{"compound": "tetragonal Zn2CdS3", "space_group": "I-4m2", "system": "As_S defect (next to 2 Cd and 2 Zn), sublattice concentration 1/15", "method": "LDA", "net magnetic moment of the simulation cell (spin only) [μB]": 1, "maximum spin magnetic moment on a single atom [μB]": 0.441}
{"compound": "monoclinic Ni3Fe2 (100)", "space_group": "C2/m", "system": "film 7.1 angstroms in thickness", "method": "EAM (force field)", "specific surface energy [J/m^2]": 1.74}
{"compound": "orthorhombic ordered Sn0.5Ge0.5 (001)", "space_group": "Pmma", "system": "H-passivated thin film, t = 18.5 Å", "method": "PBE", "remark": "doubtful: it includes the strain energy of another functional's geometry", "surface energy γ relative to the bulk crystal and gas-phase H2 [J/m^2]": 0.811}
{"compound": "rhombohedral AsPI6", "space_group": "R3", "method": "LDA", "average electron effective mass [mₑ]": 0.40}
{"compound": "monoclinic SnGeSb4Te8", "space_group": "Cm", "system": "sheet, 1L", "method": "rVV10", "remark": "doubtful", "ionization potential [eV]": 4.71}
{"compound": "orthorhombic Ta2O5 (010)", "space_group": "Cmmm", "system": "film 6.5 angstroms in thickness", "experimental value": "Ta2O5 (phase not stated): electron affinity = 3.3 eV", "method": "PBE", "EA [eV]": 3.56}
{"compound": "orthorhombic Cd3SeS2", "space_group": "Cmc21", "method": "r2SCAN", "lattice parameter a [angstrom]": 12.68, "unit cell dimension b [angstrom]": 7.315, "c [angstrom]": 6.875}
{"compound": "Au2ZnCd", "space_group": "P2/m", "method": "WC", "remark": "doubtful: it includes the strain energy of another functional's geometry", "energy of mixing ΔE_mix (reference states: AuCd and AuZn, both in space group R-3m) [meV per atom]": 26.93}
{"compound": "orthorhombic MnNa2Cl4 (010)", "space_group": "Pbam", "system": "film 11.8 angstroms in thickness", "method": "PBEsol", "calculated Eg [eV]": 1.88}
{"compound": "monoclinic AlScO3", "space_group": "C2/m", "experimental value": "AlScO3 (Pnma): volume = 9.30 Å³/atom (293 K, diffraction)", "method": "rigid-ion Morse (force field)", "mean atomic volume [Å³ per atom]": 10.9}
{"compound": "orthorhombic ordered W0.5Mo0.5 (100)", "space_group": "Cmmm", "system": "film 9.5 angstroms in thickness", "method": "PET-OMat-S (machine-learned potential)", "specific surface energy [J/m^2]": 3.53}
{"compound": "tetragonal ordered Zn0.5Cd0.5O (110)", "space_group": "P4/mmm", "system": "film 6.9 angstroms in thickness", "method": "PBEsol+D4", "specific surface energy [J/m^2]": 0.78}
{"compound": "rhombohedral Cu3AgO2", "space_group": "R-3m", "system": "Ag_Cu^0 defect, 24-atom simulation cell, with respect to the elemental phases", "method": "r2SCAN+D3(BJ)", "formation energy E_f [eV]": 0.64}
{"compound": "AlNbO4", "space_group": "Cmmm", "system": "(100) surface, 9.5 Å film", "method": "PBE", "specific surface energy [J/m^2]": 2.19}
{"compound": "trigonal Pd3P2S8", "space_group": "P-3m1", "system": "sheet, 1L", "method": "PET-OMat-S+D3(BJ) (machine-learned potential)", "heat of formation [eV atom⁻¹]": -0.27}
{"compound": "cubic PtPd3Sc4Sb4", "space_group": "P-43m", "method": "r2SCAN", "mean atomic volume [Å³ per atom]": 21.3}
{"compound": "zinc-blende GaAs", "space_group": "F-43m", "experimental value": "volume = 22.59 Å³/atom (diffraction)", "method": "r2SCAN+D4", "mean atomic volume [Å³ per atom]": 22.5}
{"compound": "tetragonal Co2ZnS4", "space_group": "I41/amd", "method": "PBEsol", "lattice parameter a [angstrom]": 6.707, "c [angstrom]": 9.488}
{"compound": "hexagonal Ni2PtFe (11-20)", "space_group": "P-6m2", "system": "film 5.3 angstroms in thickness", "method": "EAM (force field)", "specific surface energy [J/m^2]": 2.24}
{"compound": "monoclinic ordered Sn0.4Ge0.6", "space_group": "Cm", "method": "PET-OMat-S (machine-learned potential)", "GH [GPa]": 29.92, "isotropic Young's modulus in the Voigt–Reuss–Hill (VRH) scheme [GPa]": 73.99}
{"compound": "L11 PtCo (11-20)", "system": "film 6.8 angstroms in thickness", "method": "PBE", "mean nearest-neighbour distance [angstrom]": 2.535, "film thickness t from the outermost nuclear positions [angstrom]": 5.322, "shortest interatomic distance [angstrom]": 2.425}
{"compound": "monoclinic ordered NiGe0.5Si0.5 (100)", "space_group": "P21", "system": "film 13.6 angstroms in thickness", "method": "PBE", "electronic DOS in a window of about ±0.2 eV centered on the Fermi energy [states/eV per atom]": 0.375}
{"compound": "rock-salt ZnO (001)", "system": "film 6.4 angstroms in thickness", "method": "PW91", "remark": "doubtful: it includes the strain energy of another functional's geometry", "specific surface energy [J/m^2]": 0.52}
{"compound": "rhombohedral GeSb2Se4", "space_group": "R-3m", "system": "V_Ge^0 defect, 28-atom simulation cell, with respect to the elemental phases", "method": "BLYP", "remark": "doubtful: it includes the strain energy of another functional's geometry", "formation energy E_f [eV]": 0.25}
{"compound": "cubic SnTa3", "space_group": "Pm-3n", "experimental value": "volume = 18.36 Å³/atom (diffraction)", "method": "r2SCAN+rVV10", "mean atomic volume [Å³ per atom]": 18.5}
{"compound": "hexagonal CoRh (11-20)", "space_group": "P-6m2", "system": "film 7.9 angstroms in thickness", "method": "PBEsol", "mean nearest-neighbour distance [angstrom]": 2.452, "film thickness t from the outermost nuclear positions [angstrom]": 6.569, "shortest interatomic distance [angstrom]": 2.383}
{"compound": "tetragonal In2La6CO", "space_group": "P4/mmm", "method": "PBE", "bulk elastic modulus [GPa]": 60}
{"compound": "orthorhombic MoWGeSi3 (010)", "space_group": "Amm2", "system": "film 6.8 angstroms in thickness", "method": "SevenNet-l3i5 (machine-learned potential)", "specific surface energy [J/m^2]": 1.56}
{"compound": "Co2NiSi6", "space_group": "P-3m1", "system": "Fe substituting for Co, 1 in 8", "method": "LDA", "electronic DOS in a window of about ±0.4 eV centered on the Fermi energy [states/eV per atom]": 0.269}
{"compound": "rhombohedral PbSiS3", "space_group": "R3c", "method": "PBEsol", "heat of formation [eV atom⁻¹]": -0.44}
{"compound": "rhombohedral InAs", "space_group": "R-3m", "system": "(111) biaxial strain, ε∥ = +0.8%", "method": "PBEsol", "lattice parameter a [angstrom]": 4.030, "c [angstrom]": 9.706}
{"compound": "rhombohedral Fe2O3 (10-11)", "space_group": "R-3c", "system": "film 7.8 angstroms in thickness", "method": "vdW-DF-C09", "electronic DOS in a window of about ±0.2 eV centered on the Fermi energy [states/eV per atom]": 0.675, "spin polarisation in the vicinity of the Fermi level [%]": -53.21, "maximum spin magnetic moment on a single atom [μB]": 2.588}